Calculated properties

LDA predicts that AlNbAs2Cl2 (P2/m) (at 4 GPa) (remark: doubtful) has an average DOS within approximately ±0.2 eV of the Fermi level of 0.471 states/eV per atom.

GGA-PBE gives PdIn (Pm-3m) (at 9 GPa) an average DOS within approximately ±0.2 eV of the Fermi level of 0.335 states/eV per atom and an avg. Fermi velocity v_F of 10.31 10⁵ m/s.

r²SCAN gives Mg2ScNbO6 (Pmm2, #25) (remark: doubtful: it includes the strain energy of another functional's geometry) a formation energy per atom of -2.83 eV/atom.

r²SCAN predicts that Ge2STe (Cm) (at 8 GPa) has an average volume per atom of 21.0 Å^3/atom.

Experiment gives Ni (fcc, Fm-3m) an ordered moment of 0.6 μB (for Ni, 0 K, neutron diffraction). GGA-PBE predicts that Ni (Fm-3m) (spins ferromagnetic) has an average DOS within approximately ±0.4 eV of the Fermi level of 1.540 states/eV per atom, a spin polarization near E_F of -69.77 % and a highest spin moment of any atom of 0.669 Bohr magnetons.

optB88-vdW gives Fe3NiB4 (Pm, #6) (+2.4% biaxial strain in the (010) plane) a calculated band gap of 0.00 eV.

GGA-PBEsol gives ordered Hf0.5Ti0.5B (Pmc21, #26) (-2% uniaxial strain along [100]) an average volume per atom of 11.4 Å^3/atom.

When SiO2 (P42/mnm) is measured, the optical gap is 8.75 eV (single crystal, 290 K, optical absorption threshold). PBE0 predicts that alpha-cristobalite SiO2 has a calculated smallest direct gap of 8.175 eV.